DFT results

HSE06 hybrid DFT gives trigonal Ta2VSiC4 [P3m1, #156] a theoretical bandgap energy of 0.00 eV.
HSE06 hybrid DFT gives orthorhombic Ba2Lu2AgAuSe2Te4 [Amm2, #38] a theoretical bandgap energy of 1.33 eV.
HSE06+D3 predicts that monoclinic MgGeO3 (magnesium metagermanate) [P2_1/m, #11] ((001)-plane biaxial strain: +3.6%, cell clamped out of plane) has a theoretical bandgap energy of 4.92 eV. As measured, unstrained MgGeO3 (Pbca) has an optical gap of 5.68 eV (polycrystal, 295 K, diffuse reflectance).
GW (G0W0@r2SCAN) gives monoclinic Te4As3PSe2 [Cm, #8] a theoretical bandgap energy of 0.68 eV.
BLYP predicts that InAlBSb3 [Cm] has a theoretical bandgap energy of 0.00 eV.
HSEsol predicts that monoclinic ordered BiSbSTe0.5Se1.5 [Cm, #8] has a theoretical bandgap energy of 0.78 eV.
DFT-LDA gives tetragonal CdGa2Te4 (cadmium gallium telluride) [P-42m, #111] a theoretical bandgap energy of 0.57 eV.
vdW-DF gives tetragonal PtRhAl2 [I-4m2, #119] a theoretical bandgap energy of 0.00 eV.
LAK gives orthorhombic GaAl5As6 [C222, #21] a theoretical bandgap energy of 2.14 eV.
DFT-LDA predicts that BeZn3S4 [P-4m2] has a theoretical bandgap energy of 2.45 eV.
r2SCAN meta-GGA gives Sn3PbSSe2Te [Pmm2] a theoretical bandgap energy of 0.00 eV.
HSE06 hybrid DFT predicts that orthorhombic Na2LiTlI4 [Cmmm, #65] ((010) biaxial strain, ε = +0.5%) has a theoretical bandgap energy of 3.58 eV.
DFT (PBEsol) gives hexagonal Mn6SiGe2 [P-62m, #189] a theoretical bandgap energy of 0.00 eV.
MS-B86bl gives tetragonal RhGe2 [I4/mcm, #140] a theoretical bandgap energy of 0.00 eV.
DD-r2SCANH predicts that orthorhombic ordered Rb0.5K0.5Sr0.75Ca0.25P [Fmm2, #42] has a theoretical bandgap energy of 2.39 eV.
HSE06 hybrid DFT predicts that cubic LiLuPdSn [F-43m, #216] (using the LiLuNiSn cell parameters) has a theoretical bandgap energy of 0.64 eV.
GW (G0W0@HSE06) gives trigonal Ge2Si [P3m1, #156] ((0001) biaxial strain, ε = -2.25%) a theoretical bandgap energy of 0.90 eV.
DFT (PBEsol) gives rhombohedral RbLi2SbBr6 [R-3, #148] ((0001) biaxial strain, ε = +0.8%) a theoretical bandgap energy of 2.86 eV.
rVV10 predicts that monoclinic TeS2 (tellurium disulfide) [C2, #5] (under +6.75% shear between [001] and [010]) (remark: doubtful: it relaxed to a cell whose proportions differ from the given one's by over 8%) has a theoretical bandgap energy of 0.84 eV.
HSE06 hybrid DFT predicts that half-Heusler TiPtGe [F-43m, #216] (uniaxial [110] strain of +1.5%) has a theoretical bandgap energy of 1.56 eV.
r2SCAN meta-GGA predicts that pyrochlore scandium pyrosilicate [Fd-3m, #227] (under 2 GPa pressure) has a theoretical bandgap energy of 4.35 eV.
r2SCAN meta-GGA gives monoclinic ordered Cd0.5Hg0.5Te0.5Se0.5 [Cm, #8] (remark: doubtful: the gap is so narrow that the bands may be crossed or inverted) a theoretical bandgap energy of 0.14 eV.
BEEF-vdW gives tetragonal Pt2PdZn4 [I4/mmm, #139] a theoretical bandgap energy of 0.00 eV.
r2SCAN-L predicts that trigonal CsTiO6Cl [P312, #149] ((0001)-plane biaxial strain: +2.4%, cell clamped out of plane) has a theoretical bandgap energy of 1.00 eV.
DFT (PBEsol) gives monoclinic In3AlNP3 [Cm, #8] (under +1.8% shear between [001] and [010]) a theoretical bandgap energy of 0.00 eV.
ωB97X predicts that chalcopyrite copper aluminium diselenide ((100)-plane biaxial strain: +2%, cell clamped out of plane) has a theoretical bandgap energy of 6.57 eV. In the lab, unstrained CuAlSe2 (chalcopyrite, I-42d) shows a band gap of 2.65 eV (110 K).
r2SCAN+rVV10 predicts that Mg2BrI3 [Pm] (-3% uniaxial strain along [010]) has a theoretical bandgap energy of 3.91 eV.
PBEsol+DMFT predicts that monoclinic VMoNbS6 [Cm, #8] ((001) biaxial strain, ε = +1%) has a theoretical bandgap energy of 0.00 eV.
MVS predicts that hexagonal Pd2Si3 [P6_3/mmc, #194] ([0001] axis strained by +2.4%, remaining dimensions unchanged) has a theoretical bandgap energy of 0.00 eV.
HSE06 hybrid DFT gives rhombohedral BeZn3TeS3 [R3m, #160] a theoretical bandgap energy of 2.50 eV.
HSE06 hybrid DFT predicts that LuAlTa2O8 [Cmmm] (on the lattice of ScAlTa2O8) has a theoretical bandgap energy of 4.12 eV.
BEEF-vdW predicts that monoclinic ordered HgBr1.5I0.5 [Cm, #8] (under 0.5 GPa pressure) has a theoretical bandgap energy of 1.86 eV.